DFT results

Crystal  Space group  System  Method  Remark  Result  experiment
NaCuMnSe₂  Cm, #8  neutral point defect Se(Cu), supercell of 30 atoms  HSE06 hybrid DFT  -  calculated widest gap near the Fermi level 0.684 eV; calculated gap between filled and empty levels 0.273 eV; net spin moment of the cell 1 μB; largest spin moment on one atom 4.348 μB  -
Mg3Nb6O11  P-3m1  Ta substituting for Nb, 1 in 12  HISS  -  calculated widest gap near the Fermi level 1.593 eV; calculated gap between filled and empty levels 1.593 eV  -
tetragonal zircon bismuth vanadium tetraoxide  -  point defect S(O), substitution level 1/24  HSE06 hybrid DFT  -  calculated widest gap near the Fermi level 3.591 eV; calculated gap between filled and empty levels 3.591 eV  -
Ba4Ta2O9  P63/m  -  HSE06 hybrid DFT  -  calculated widest gap near the Fermi level 5.344 eV; calculated gap between filled and empty levels 5.344 eV  -
WSSe  Pnma, #62  neutral point defect V(S), supercell of 24 atoms  r2SCAN+D3(BJ)  -  calculated widest gap near the Fermi level 0.570 eV; calculated gap between filled and empty levels 0.570 eV  WSSe (P3m1): optical gap 1.84 eV (film, 1 layer, photoluminescence band centre)
Ga2Al4As3Sb3  Pm  -  DFT (PBEsol)  -  calculated widest gap near the Fermi level 0.388 eV; calculated gap between filled and empty levels 0.388 eV  -
CaY₂Se₄  P2/m, #10  -  DFT-LDA  -  calculated widest gap near the Fermi level 1.016 eV; calculated gap between filled and empty levels 1.016 eV  -
CdI2-type silicon(IV) sulfide  P3̄m1, #164  point defect Nb(Si), doped with 11.1% niobium  MS1  doubtful: the cells may differ in a second way, such as a distortion that only some of them made, so their differences needn't come from the stated change  calculated widest gap near the Fermi level 0.960 eV; calculated gap between filled and empty levels 0.000 eV  -